Computed values

Cd3HgTe4 (space group Amm2) by HSE06 hybrid DFT → calculated band-gap energy 1.13 eV [experiment: Cd0.75Hg0.25Te (alloy, F-43m): optical gap = 1.03 eV (film, electrodeposited, annealed at 300 C, optical absorption)]
ordered BaS0.25Se0.75 (space group P4/mmm, No. 123), using the Sr4SSe3 cell parameters by DFT-LDA → calculated band-gap energy 1.41 eV
InCu (space group P6_3/mmc, No. 194), at 10 GPa by AM05 → calculated band-gap energy 0.00 eV
MgBe2Zn2Se5 (space group R3m, No. 160), using the MgBe2Zn2S5 cell parameters by DFT (PBEsol) → calculated band-gap energy 1.92 eV
BeSiAs2 (space group I-42d), on the lattice of BeSiP2 by r2SCAN50 → calculated band-gap energy 3.35 eV
In2C3N6 (space group C2/m), -1.5% uniaxial strain along [100] by B3LYP → calculated band-gap energy 2.92 eV
RbO2Cl (space group Cmcm, No. 63) by HSE06 hybrid DFT → calculated band-gap energy 4.28 eV
NaCaLaBr6 (space group P3, No. 143), -2.25% biaxial strain parallel to (11-20), zero out-of-plane strain by SCAN0 → calculated band-gap energy 5.98 eV
TlCuSe (space group P4/nmm, No. 129) by HSE06 hybrid DFT → calculated band-gap energy 0.41 eV [experiment: TlCuSe (P4/nmm): band gap = 0.56 eV (polycrystal, doped, Arrhenius fit of Hall carrier density)]
Pb2SrS3 (space group P-3m1) by MS0 → calculated band-gap energy 1.52 eV
MgGeAs2 (space group Pna21) by DFT (PBEsol) → calculated band-gap energy 0.78 eV
V4GePN2 (space group P-6m2, No. 187) by HSE06 hybrid DFT → calculated band-gap energy 0.00 eV
Cs2KOI (space group P4/mmm, No. 123) by PBEsol+D4 → calculated band-gap energy 0.47 eV
Ba2CdWO6 (space group I4/m, No. 87), at 2 GPa by DFT-LDA → calculated band-gap energy 3.07 eV
alpha-PbO2-type germanium dioxide, strained +1.8% in shear between [001] and [010] by DD-r2SCANH → calculated band-gap energy 5.27 eV [experiment: unstrained GeO2 (rutile, P42/mnm): band gap = 4.68 eV]
CaZrV2O8 (space group I-4m2, No. 119) by MGGAC → calculated band-gap energy 3.12 eV
Mg2TaN3 (space group C2/c, No. 15) by HSE06 hybrid DFT → calculated band-gap energy 2.63 eV
Pt2CuIn (space group I4/mmm, No. 139) by HSE12s → calculated band-gap energy 0.00 eV
Cr3MnGa2 (space group P4mm, No. 99) by HSE03 → calculated band-gap energy 0.00 eV
TaAlPt4 (space group F-43m) by HISS → calculated band-gap energy 0.00 eV
Sc2PN (space group P4/mmm), at 4.5 GPa by HSE12 → calculated band-gap energy 0.00 eV
ScMnAsO (space group P4/nmm, No. 129), +1% biaxial strain parallel to (001), zero out-of-plane strain by HSE06 hybrid DFT → calculated band-gap energy 0.00 eV
MgZn3S2Te2 (space group C2), +0.8% uniaxial strain along [100] by HSE06 hybrid DFT → calculated band-gap energy 2.62 eV
Cu2SiS3 (space group Imm2), -2.25% biaxial strain in the (010) plane by r2SCAN meta-GGA → calculated band-gap energy 0.59 eV [experiment: unstrained Cu2SiS3 (Cc): band gap = 2.56 eV (powder)]
Mg3NiO4 (space group Pm-3m, No. 221), under uniaxial strain of +3% in the [110] direction by HSE06 hybrid DFT → calculated band-gap energy 4.99 eV
MoCu (space group Amm2, No. 38) by DFT (PBEsol) → calculated band-gap energy 0.00 eV
1T-PdSe2 (space group P-3m1) by TPSS → calculated band-gap energy 0.00 eV [experiment: PdSe2 (Pbca): band gap = 0.4 eV (thermal gap)]
TaAgGe2 (space group P4/nmm, No. 129) by HSE06 hybrid DFT → calculated band-gap energy 0.00 eV
Mg6AlGa (space group P4/mmm), on the lattice of Mg6AlSn by HSE12 → calculated band-gap energy 0.00 eV
bismuth oxyselenide (Bi2O2Se) (space group I4/mmm, No. 139) by DD-RSH-CAM → calculated band-gap energy 1.08 eV
chromium diphosphide (CrP2) (space group P-6m2, No. 187) by HSE06 hybrid DFT (remark: doubtful) → calculated band-gap energy 0.56 eV
BaScTe2F (space group P4/mmm, No. 123) by DFT-LDA (remark: doubtful: the gap is so narrow that the bands may be crossed or inverted) → calculated band-gap energy 0.10 eV